Computed values

Pb2ZrSnO6 [Pmm2], +1.5% uniaxial strain along [100] / DFT (r2SCAN) / calculated smallest direct gap: 3.209 eV
orthorhombic La2TiO5, -3% strain along the [100] axis, no transverse cell relaxation / AM05 / calculated smallest direct gap: 3.515 eV
NaAg3Li4S4 [P-43m], +1% biaxial strain in the (001) plane / DFT (PBE) / calculated smallest direct gap: 1.000 eV
cesium hexachlorogermanate [Fm-3m, cubic], -2.25% (001) biaxial strain / DFT-LDA / calculated smallest direct gap: 1.864 eV
Ba2 O6 Ti1 Zr1 [P4/mmm, tetragonal] / hybrid DFT (HSE06) / calculated smallest direct gap: 3.828 eV
Na1 O1 Sb1 Se1 [R3m, rhombohedral] / hybrid DFT (HSE06) / calculated smallest direct gap: 2.463 eV
Hg1 Pb1 S1 Se1 [R3m, rhombohedral], under 2 GPa pressure / HSE06@PBE / calculated smallest direct gap: 1.241 eV
Ge1 Hf1 O4 [F-43m, cubic] / hybrid DFT (HSE06) / calculated smallest direct gap: 6.097 eV
disilicon dinitride oxide [Cmc21, orthorhombic], +2% strain along the [100] axis, no transverse cell relaxation / WC / calculated smallest direct gap: 4.885 eV
C1 Li4 O6 Ti1 [C2, monoclinic], -3% (001) biaxial strain, out-of-plane dimension fixed / DFT (r2SCAN) / calculated smallest direct gap: 4.841 eV
Ag1 I1 O4 [I-42m, tetragonal], +0.5% (001) biaxial strain / PBE+D3(BJ) / calculated smallest direct gap: 0.721 eV
O6 Pb1 Sr1 Zr2 [P4/mmm, tetragonal] / HSE06@PBE / calculated smallest direct gap: 4.506 eV
GeSi3O8 [C2], +0.8% biaxial strain in the (001) plane / DFT-LDA / calculated smallest direct gap: 4.819 eV
Cd2SnO4 [Pbam] / DFT (PBE) / calculated smallest direct gap: 0.390 eV
As2 Cd1 Mg1 O7 [C2, monoclinic], at the lattice parameters of MgZnAs2O7 / HSE06@PBE / calculated smallest direct gap: 4.437 eV
Al2 Ga3 In1 N6 [Cm, monoclinic] / PBE+D3 / calculated smallest direct gap: 1.618 eV
nitratine (sodium nitrate) [R-3c, rhombohedral] / HSE06@PBE / calculated smallest direct gap: 5.479 eV
ordered Cd0.5Zn0.5Se [P3m1, trigonal], at the lattice parameters of CdZnS2 / DFT (PBEsol) / calculated smallest direct gap: 0.919 eV [lab value: unstrained Cd0.5Zn0.5Se (alloy, F-43m): band gap 2.1 eV (experimental value quoted from Adachi's 2009 compilation)]
F2 H1 Li1 [R-3m, rhombohedral], -1% (0001) biaxial strain / GW (G0W0@PBE) / calculated smallest direct gap: 12.61 eV
ordered ZnS0.5Te0.5 [P-4m2, tetragonal], -2% (001) biaxial strain / GLLB-SC / calculated smallest direct gap: 1.624 eV
ordered W0.5Mo0.5O3 [P21, monoclinic], [100] axis strained uniaxially by +3% / DFT (PBEsol) / calculated smallest direct gap: 1.166 eV
lithium thiogallate [P21, monoclinic], [100] axis strained uniaxially by +3.6% / HSE06@PBE / calculated smallest direct gap: 3.349 eV [lab value: unstrained LiGaS2 (Pna21): band gap 4.15 eV]
Ge1 Hf1 N2 [R-3m, rhombohedral] / GW (G0W0@PBEsol) / calculated smallest direct gap: 1.356 eV
ordered Mg0.75Zn0.25S [Cmmm, orthorhombic], under 6 GPa pressure / DFT (PBEsol) / calculated smallest direct gap: 1.477 eV
germanium nitride [P31c, trigonal] / DFT-LDA / calculated smallest direct gap: 2.439 eV
SnGe4SiN8 [Pm], -0.8% uniaxial strain along [100] / HSE06@PBE / calculated smallest direct gap: 3.329 eV
Al2 Hf1 O6 Sn1 [P4/mmm, tetragonal] / AM05 / calculated smallest direct gap: 2.179 eV
Al2 Bi1 La1 O6 [I-42m, tetragonal] / hybrid DFT (HSE06) / calculated smallest direct gap: 3.919 eV
Al1 B1 N2 [P-4m2, tetragonal] / HSE06@PBE / calculated smallest direct gap: 4.445 eV
2H-zinc sulphide, starting from the wurtzite structure / hybrid DFT (HSE06) / calculated smallest direct gap: 3.300 eV [lab value: band gap 3.91 eV (2H, 2 K, gap at Gamma)]
Al1 B5 N6 [Cm, monoclinic], +0.8% (001) biaxial strain / DFT (PBE) / calculated smallest direct gap: 5.599 eV
TiGeO4 [F-43m] / GW (G0W0@PBE) / calculated smallest direct gap: 6.879 eV